First-principles data

According to optPBE-vdW, monoclinic RuMo₃CN₃ (Pm, #6) has an electronic density of states near the Fermi level (within about 0.2 eV) of 0.399 states/eV per atom.
At the r2SCAN meta-GGA level, Ba2GeAl (R3m) shows an intrinsic resistivity at 300 K of 53.0 μΩ-cm.
At the r2SCAN meta-GGA level, cubic GaCdSc₂ (Fm-3m, #225) shows a lowest ω_opt(Γ) (< 0 if imaginary) of 131.8 cm-1.
At the DFT (PBEsol) level, tetragonal GaY₂ (I4/mcm, #140) shows an electronic density of states near the Fermi level (within about 0.2 eV) of 1.452 states/eV per atom, a G_Hill of 16.62 GPa, an E_Hill of 45.57 GPa, an elastic modulus C11 of 70.68 GPa, an elastic modulus C12 of 64.55 GPa and an elastic modulus C13 of 43.79 GPa.
At the r2SCAN meta-GGA level, PdNiSn (P42/mmc) (on the lattice of CuNiSn) shows an electronic density of states near the Fermi level (within about 0.2 eV) of 0.498 states/eV per atom and a maximum atom-resolved spin moment of 0.000 Bohr magnetons.
According to optB88-vdW, orthorhombic AlY₂Si₂ (Immm, #71) has a mean atomic volume of 20.4 Å3/atom. In experiments on it, the volume is 20.17 Å³/atom (diffraction).
According to mBJ, hexagonal BiSrLi (P6₃/mmc, #194) has an average electron effective mass of 0.39 m_0.
According to DFT (PBEsol), CaRhAl4Si2 (P4/mmm) (on the lattice of SrRhAl4Si2) has a phonon-induced electrical resistivity parallel to the basal plane at 300 K of 22.46 μΩ-cm, a phonon-limited electrical resistivity ρc at 300 K of 40.07 μΩ-cm, an electron-phonon coupling strength λ of 0.306 and a conduction-electron mean free path at 300 K of 10.57 nm.
At the r2SCAN meta-GGA level, Y2HfP3 (P-3m1) shows a cell parameter a of 3.887 Å, a cell parameter along the c axis of 9.600 Å, a density of 5.939 g/cm3 and an average nearest-neighbor distance of 2.729 Å.
According to HSE06 hybrid DFT, cubic ZnBe₃Se₄ (P-43m, #215) (at 5 gigapascals) (remark: without LO-TO splitting) has a highest Γ-point phonon frequency of 595 cm-1.
At the DFT-LDA level, FePtNi10 (C2/m) (-2.4% uniaxial strain along [010]) shows an electronic density of states near the Fermi level (within about 0.4 eV) of 1.353 states/eV per atom, a spin polarization ratio near the Fermi energy of -53.52 % and a maximum atom-resolved spin moment of 2.911 Bohr magnetons.
At the r2SCAN+D3(BJ) level, monoclinic C₃FN (P2₁/m, #11) shows a mean atomic volume of 15.0 Å3/atom.
At the HSE06 hybrid DFT level, trigonal AlGa₂P₃ (P3m1, #156) shows a lowest ω_opt(Γ) (< 0 if imaginary) of 53.01 cm-1.
At the r2SCAN meta-GGA level, monoclinic Na₂Se₅ (C2/m, #12) shows a formation energy per atom of -0.55 eV atom⁻¹.
According to EAM (force field), tetragonal AgMo₇ (P4/mmm, #123) has a G_Hill of 109.2 GPa, an E_Hill of 281.1 GPa, an elastic modulus C11 of 364.2 GPa, an elastic modulus C12 of 146.7 GPa, an elastic modulus C13 of 144.7 GPa and an elastic modulus C33 of 383.6 GPa.
According to SevenNet-l3i5 (machine-learned potential), Pb4SSe2Te (P4/mmm) has a mean atomic volume of 30.8 Å3/atom.